Simulation summary

Crystal; Symmetry; System; Functional; Remark; Highest-frequency Γ mode without LO–TO splitting [cm^-1]; measured
Al2Ga3InN6; P3m1; -; PET-MAD-S 1.6 (machine-learned potential); without LO-TO splitting; 793; -
indium oxyfluoride; Fddd; strained +6.75% in shear between [100] and [010]; vdW-DF-C09; without LO-TO splitting; 624; -
cubic sodium sulfide; -; -; DFT (LDA); without LO-TO splitting; 220; -
alpha-titanium; P63/mmc; +1% biaxial strain parallel to (0001); GFN1-xTB (tight binding); without LO-TO splitting; 306; -
Al2PSb; R3m; -; DFT (LDA); without LO-TO splitting; 423; -
AlInS3; R3c; -; MACE-MPA-0 (machine-learned potential); without LO-TO splitting; 329; -
wurtzite indium antimonide; P63mc; +0.75% [1-100] uniaxial strain; DFT-PBEsol; without LO-TO splitting; 174; unstrained InSb (zinc blende, F-43m): highest zone-centre phonon 180 cm⁻¹ (Raman spectroscopy)
HfSSi; P4/nmm; +1% biaxial strain parallel to (001); MACE-MPA-0 (machine-learned potential); without LO-TO splitting; 300; -